indium gallium aluminum oxide (In2GaAlO6) (space group P-6m2)
functional: TPSS
computed lowest direct band-gap energy E_dir: 2.145 eV

barium indium vanadium oxide (Ba2InVO6) (space group P-3m1)
functional: PBE+U
maximum spin magnetic moment on a single atom: 0.000 μB

indium oxide chloride, nanosheet
functional: GGA-PBEsol
valence band maximum below the vacuum level: 7.69 eV

Sc2InAlO6 (space group R3), -1% biaxial strain in the (0001) plane
functional: mBJ
electron effective mass m*: 2.74 m_0

wurtzite ZnO (space group P63mc), -2% uniaxial strain along [11-20]
functional: GGA-PBE
computed lowest direct band-gap energy E_dir: 0.675 eV
experiment: unstrained ZnO (P63mc): band gap 3.37 eV (powder, 10 K, photoluminescence)

HfTiSi2O8 (space group I-4m2)
functional: GGA-PBE
remark: doubtful
electron effective mass m*: 3.59 m_0

Mn-Fe-Pt compound MnFePt (space group Cm)
functional: SCAN
computed energy band gap: 0.00 eV

manganomanganic oxide (space group Fdd2)
functional: LAK
magnetization M: 0.00 μB/atom
experiment: Mn3O4 (spinel): saturation moment per atom 0.264 μB